1. SnHgSrBa in F-43m, cubic: sX-LDA calculated band gap 0.2 eV
2. HfTiAg10 in I4/mmm: r²SCAN+rVV10 calculated band gap 0.0 eV
3. ordered Ta₀.₂₅Nb₀.₇₅Pt₂ in Immm, orthorhombic: HSE12s calculated band gap 0.0 eV
4. Ta₂Ag₂MgBaO₈ in P-3, trigonal: B1WC calculated band gap 3.6 eV
5. La2AlInO6 in R-3, on the lattice of La2ScAlO6: HSE12s calculated band gap 6.5 eV
6. A15 AuV₃ in Pm-3n, cubic, +2% [110] uniaxial strain: DFT-LDA calculated band gap 0.0 eV; vs measured: unstrained AuV3 (A15, Pm-3n): band gap = 0 eV (a metal, no gap)
7. TlAg₂Se₂ in I4/mmm, tetragonal: r²SCAN calculated band gap 0.0 eV
8. Ir3RuO8 in R-3: r²SCAN calculated band gap 0.0 eV
9. ordered MoPdGe₀.₅Si₀.₅ in Pmc2₁, orthorhombic: HSE calculated band gap 0.0 eV
10. C₇H₅Br₂NO₂ in P-1, triclinic, at 1 gigapascals: DD-RSH-CAM calculated band gap 5.0 eV
11. Li₃SO₄F in P-43m, cubic: HSE calculated band gap 8.6 eV
12. C5H8O3S2 in P21/c, at 1 GPa: DFT-LDA calculated band gap 2.8 eV
13. C₂N₂Se in Cmce, orthorhombic: GGA-PBEsol calculated band gap 3.6 eV
14. RuCaN₃ in Cmcm, orthorhombic: GGA-PBEsol calculated band gap 0.0 eV
15. ordered InP₀.₅As₀.₅ in Pm, monoclinic: GGA-PBEsol (remark: doubtful: the gap is so narrow that the bands may be crossed or inverted) calculated band gap 0.0 eV
16. C22H24S2 in P-1: M08-SO calculated band gap 5.8 eV
17. ReV₂S₆ in Cm, monoclinic, +1.5% [010] uniaxial strain: r²SCAN+D3(BJ) calculated band gap 0.0 eV
18. Ca6HfS8 in Fm-3m, -3% uniaxial strain along [111]: GGA-PBEsol calculated band gap 1.9 eV
19. Pt₂Co₃Nb₃ in Pmm2, orthorhombic: DFT-LDA calculated band gap 0.0 eV
20. HfSr₂Se₄ in P2₁/m, monoclinic, cell parameters taken from Ba₂HfSe₄: GLLB-SC calculated band gap 4.2 eV
21. Cu₃Ag₅ in I4mm, tetragonal, uniaxially strained by -3% along [100], zero transverse strain: HSE calculated band gap 0.0 eV
22. InBi in P42/mnm, on the lattice of InSb: r²SCAN calculated band gap 0.0 eV
23. ordered W₀.₅Mo₀.₅Se₀.₇₅Te₁.₂₅ in Cm, monoclinic, at 4 gigapascals: HSE calculated band gap 1.0 eV
24. cadmium nitride (Cd₃N₂) in P-3m1, trigonal: HSE calculated band gap 0.0 eV
25. Ca3GeO in Imma: HSE calculated band gap 0.6 eV; vs measured: optical gap = 0.8 eV (from a Tauc plot for a direct gap, at room temperature, by diffuse reflectance, on a pressed powder)
26. Ga₆P₄SbAs in C222, orthorhombic: evGW@r²SCAN calculated band gap 1.7 eV
27. Mo₄Ti₅ in P-3m1, trigonal: HSE03 calculated band gap 0.0 eV
28. Li3AgH4Se4 in P2, on the lattice of NaLi3H4Se4: HSE calculated band gap 3.3 eV
29. PbCu₂AgSe₄ in I-42m, tetragonal: SCAN+rVV10 calculated band gap 0.0 eV
30. VNbSc₂O₈ in I-4m2, tetragonal, cell parameters taken from Y₂NbVO₈: AM05 calculated band gap 2.9 eV
31. Fe₄V₃ in I4/mmm, tetragonal, under biaxial strain of -1% in the (001) plane: PBEsol+DMFT calculated band gap 0.0 eV
32. ditellurium iodide (Te₂I) in C2/m, monoclinic, sheared by +6.75% between the [001] and [010] axes: HSE06+D3 calculated band gap 1.0 eV; vs measured: unstrained Te2I (phase not stated): band gap = 0.69 eV (single crystal, thermal gap from conductivity, electrical conductivity vs temperature)